| Crystal | Space group | System | Method | Result | experiment |
|---|---|---|---|---|---|
| Li<sub>2</sub>MgGa | #225 | - | r²SCAN | average volume per atom 16 A^3/atom | - |
| β-iron disilicide | - | start: r²SCAN | GW (G0W0@r2SCAN) | calculated energy band gap 1.0 eV | band gap = 0.87 eV (β, orthorhombic, 298 K, direct) |
| CsMn<sub>4</sub>Sb<sub>3</sub> | #123 | - | r2SCAN+rVV10 | net magnetic moment μ 0.0 μ_B/atom | - |
| gadolinium borate (GdBO<sub>3</sub>) | #62 | - | r²SCAN | average volume per atom 11 A^3/atom | GdBO3 (P63/mmc): volume = 12.60 Å³/atom (diffraction) |
| Ag3Ni2F7 | Amm2 | - | r2SCAN+U | enthalpy of formation -1.7 eV per atom | - |
| Mg<sub>7</sub>Sn<sub>2</sub>S<sub>11</sub> | #71 | - | r²SCAN | calculated density 3.06 g/cm3; energy relative to competing phases 62 meV atom⁻¹; E<sub>coh</sub> per atom 3.81 eV per atom | - |
| K5AgO2I2 | Pbam | - | HSE06 | calculated energy band gap 3.2 eV | - |
| LaZrGe | #139 | - | r²SCAN | average volume per atom 26 A^3/atom | - |